When the scandium silver antimonide Sc2Ag3Sb3 (Cmcm) is calculated with r2SCAN+rVV10, the average volume per atom is 22.4 A^3/atom.

When the zinc scandium nitride Zn3ScN3 (P6_3/mmc) is calculated with DFT-r2SCAN, the average volume per atom is 11.4 A^3/atom.

We ran DFT-r2SCAN on Y2Cr3Sn5 intermetallic (Pmmn) and found that its average volume per atom is 22.4 A^3/atom.

When Zr8C4N3 (C2/m) is calculated with DFT-r2SCAN, the average volume per atom is 13.5 A^3/atom.

When HfInBiSe (Cmm2) is calculated with r2SCAN+rVV10, the average volume per atom is 24.8 A^3/atom.

We ran r2SCAN+rVV10 on Mg5CBi2 (C2/m) and found that its average volume per atom is 20.9 A^3/atom.

When the neodymium indium vanadium nitride NdInVN3 (P2_1/c) is calculated with DFT-r2SCAN, the average volume per atom is 16.5 A^3/atom.

We ran r2SCAN+rVV10 on Bi2O2(SeO3) (P1) (no spin) and found that its average volume per atom is 14.8 A^3/atom. Experimentally, Bi2O2(SeO3) (Aem2) has a volume of 15.91 Å³/atom (293 K, diffraction).